MACE-MPA-0 (machine-learned potential) predicts that Ru2PN3 (#6) has a volume of 11 Å³ per atom.
HSE06 hybrid DFT gives a neutral indium monovacancy (V_In) (site 1 of 2) in InAg (#191) (36-atom cell) a density of states N(E) averaged over approximately E_F ± 0.4 eV of 0.297 states/eV per atom.
r2SCAN meta-GGA predicts that VY2AsO8 (100) (#119) (10.6 Å film) has an electron affinity (EA) of 4.2 eV.
PET-MAD-S 1.6 (machine-learned potential) gives Bi2ZnF8 (#12) (remark: without LO-TO splitting) a highest Γ-point phonon frequency of 524 cm⁻¹.
r2SCAN+SOC predicts that In3Ir2Ti3 (#189) has a calculated electronic band gap of 0.0 eV.
r2SCAN meta-GGA gives a silicon atom occupying an aluminum lattice site (Si_Al) in AlSm3C (#221) (1 in 8) a density of states N(E) averaged over approximately E_F ± 0.4 eV of 1.904 states/eV per atom, a spin polarisation near the Fermi level of 52.98 %, a total spin moment m_s of the cell of 133.3 μ_B and a maximum site-projected spin moment of 5.311 μ_B.
r2SCAN meta-GGA predicts that Pt5Ta (010) (#65) (11.8 Å film) has a calculated electronic band gap of 0.0 eV.
r2SCAN meta-GGA predicts that a neutral oxygen monovacancy (V_O) (site 3 of 6) in Cu3K2Se4O12 (#2) (42-atom cell) (remark: doubtful: the moment doesn't fit the electron count, so bands are partly filled on this k-mesh) has a calculated largest spacing between adjacent energy levels near the Fermi level of 1.853 eV and a calculated HOMO-LUMO energy gap ΔE_HL of 0.000 eV.
BEEF-vdW gives Zn5NbHf4 (#123) (remark: doubtful: it includes the strain energy of another functional's geometry) an E_form of -0.1 eV/atom.
r2SCAN meta-GGA gives GaAgCa2Se4 (#121) a calculated electronic band gap of 1.7 eV.
BEEF-vdW predicts that Ag5ScO9 (#1) (middle pair) (remark: doubtful: it includes the strain energy of another functional's geometry) has a defect–defect interaction energy (negative if attractive) of -0.057 eV.
r2SCAN meta-GGA predicts that a neutral niobium monovacancy (V_Nb) (site 1 of 2) in Nb3TaHf2C6 (#164) (36-atom cell, from the pure elements) has a defect formation enthalpy ΔH_f of 5.9 eV.
In experiments on ScAu2Al (Fm-3m), a = 6.526 Å (polycrystal, powder X-ray diffraction). r2SCAN meta-GGA gives ScAu2Al (Fm-3m) an a-axis length of 6.549 angstrom, a theoretical density of 11.02 g/cm³, a mean nearest-neighbour distance of 2.836 angstrom and a shortest interatomic distance of 2.836 angstrom.
HSE06 hybrid DFT predicts that Ga4Au2ReMn (#12) has a density of states N(E) averaged over approximately E_F ± 0.4 eV of 0.239 states/eV per atom, a spin polarisation near the Fermi level of 11.26 % and a maximum site-projected spin moment of 3.977 μ_B.
r2SCAN meta-GGA gives the neutral oxygen interstitial (O_i) in GaB2P3 (#8) (24-atom cell, from the pure elements) a defect formation enthalpy ΔH_f of -1.7 eV.
HSE06 hybrid DFT gives a germanium atom occupying a silicon lattice site (Ge_Si) in HfSnSi2O7 (#5) (16.7% Ge) a calculated largest spacing between adjacent energy levels near the Fermi level of 4.109 eV and a calculated HOMO-LUMO energy gap ΔE_HL of 4.109 eV.